DFT results

At the r2SCAN level, NaS3 (space group Imm2) shows a D_calc of 2.126 g/cm^3, an average nearest-neighbour interatomic distance of 2.221 Å, a unit-cell parameter a of 3.555 Å, a b-axis length of 6.919 Å, a length of lattice vector c of 7.567 Å and a first-shell ⟨d⟩ at the S site of 1.995 Å.
According to r2SCAN, CoNi7 (space group Cmmm) has a D_calc of 9.199 g/cm^3, an average nearest-neighbour interatomic distance of 2.455 Å, a unit-cell parameter a of 4.934 Å, a b-axis length of 13.94 Å, a length of lattice vector c of 4.933 Å and a mean Ni-site bond distance (CN = 12) of 2.465 Å.
At the PBEsol level, CaSrSb2As2 (space group Pm) shows a D_calc of 5.454 g/cm^3, an average nearest-neighbour interatomic distance of 2.875 Å, a unit-cell parameter a of 4.355 Å, a b-axis length of 4.222 Å, a length of lattice vector c of 8.862 Å and a conventional-cell β of 103.2 degrees.
According to r2SCAN+D3(BJ), WReS3Se (space group P3m1) has a D_calc of 8.255 g/cm^3, an average nearest-neighbour interatomic distance of 2.416 Å, a unit-cell parameter a of 3.168 Å, a length of lattice vector c of 12.62 Å and a mean W-site bond distance (CN = 6) of 2.406 Å.
According to r2SCAN, SbAsP6 (space group R3) has a D_calc of 3.600 g/cm^3, an average nearest-neighbour interatomic distance of 2.290 Å, a unit-cell parameter a of 8.205 Å, a length of lattice vector c of 9.079 Å, an average distance from As to its 3 nearest neighbors of 2.389 Å and an average distance from Sb to its 3 nearest neighbors of 2.592 Å.
At the r2SCAN level, Ti5VAl2C4 (space group P3m1) shows a D_calc of 4.400 g/cm^3, an average nearest-neighbour interatomic distance of 2.204 Å, a unit-cell parameter a of 3.044 Å, a length of lattice vector c of 18.45 Å and a mean V-site bond distance (CN = 3) of 2.019 Å.
According to r2SCAN, LaAu2Si2 (space group I4/mmm) has a D_calc of 9.989 g/cm^3, an average nearest-neighbour interatomic distance of 2.641 Å, a unit-cell parameter a of 4.371 Å, a length of lattice vector c of 10.25 Å and a mean Si-site bond distance (CN = 5) of 2.541 Å. When it is measured, a = 4.337, c = 10.18 Å (ThCr2Si2 type, X-ray powder diffraction).
According to rVV10, Sn3S4Te2 (space group P-3m1) has a D_calc of 5.122 g/cm^3, an average nearest-neighbour interatomic distance of 2.740 Å, a unit-cell parameter a of 3.863 Å, a length of lattice vector c of 18.55 Å and a first-shell ⟨d⟩ at the Sn site of 2.668 Å.
At the r2SCAN level, Ba2Ca2P2O (space group I4/mmm) shows a D_calc of 3.985 g/cm^3, an average nearest-neighbour interatomic distance of 2.697 Å, a unit-cell parameter a of 4.646 Å, a length of lattice vector c of 16.71 Å and a mean P-site bond distance (CN = 9) of 3.265 Å.
According to PBEsol, Ba2Nb2O7 (space group C2/m) has a D_calc of 4.329 g/cm^3, an average nearest-neighbour interatomic distance of 1.986 Å, a unit-cell parameter a of 7.864 Å, a b-axis length of 10.46 Å, a length of lattice vector c of 5.454 Å and a conventional-cell β of 101.8 degrees.
According to r2SCAN, TlGeP (space group P3m1) has a D_calc of 6.551 g/cm^3, an average nearest-neighbour interatomic distance of 2.493 Å, a unit-cell parameter a of 4.178 Å, a length of lattice vector c of 10.33 Å and a mean Tl-site bond distance (CN = 4) of 2.610 Å.
According to r2SCAN, Na3TaSe4 (space group I-42m) has a D_calc of 3.660 g/cm^3, an average nearest-neighbour interatomic distance of 2.584 Å, a unit-cell parameter a of 6.458 Å, a length of lattice vector c of 12.31 Å and an average distance from Se to the nearest atom of 2.399 Å.
At the r2SCAN level, Mg4ZnS5 (space group R3m) shows a D_calc of 2.433 g/cm^3, an average nearest-neighbour interatomic distance of 2.413 Å, a unit-cell parameter a of 3.962 Å, a length of lattice vector c of 48.64 Å and a mean S-site bond distance (CN = 4) of 2.428 Å.
At the PBEsol level, Ti3ZnCo2 (space group P4/mmm) shows a D_calc of 6.765 g/cm^3, an average nearest-neighbour interatomic distance of 2.564 Å, a unit-cell parameter a of 2.991 Å, a length of lattice vector c of 8.971 Å and a mean Zn-site bond distance (CN = 14) of 2.825 Å.
According to r2SCAN, CdPd5As (space group P4/mmm) has a D_calc of 10.58 g/cm^3, an average nearest-neighbour interatomic distance of 2.589 Å, a unit-cell parameter a of 4.008 Å, a length of lattice vector c of 7.031 Å and a mean Cd-site bond distance (CN = 12) of 2.849 Å. When it is measured, a = 3.976, c = 6.987 Å (powder XRD).
According to r2SCAN, Ba2Co3IrAs4 (space group C222) has a D_calc of 7.782 g/cm^3, an average nearest-neighbour interatomic distance of 2.524 Å, a unit-cell parameter a of 5.615 Å, a b-axis length of 12.65 Å, a length of lattice vector c of 5.669 Å and an average distance from Ir to its 4 nearest neighbors of 2.417 Å.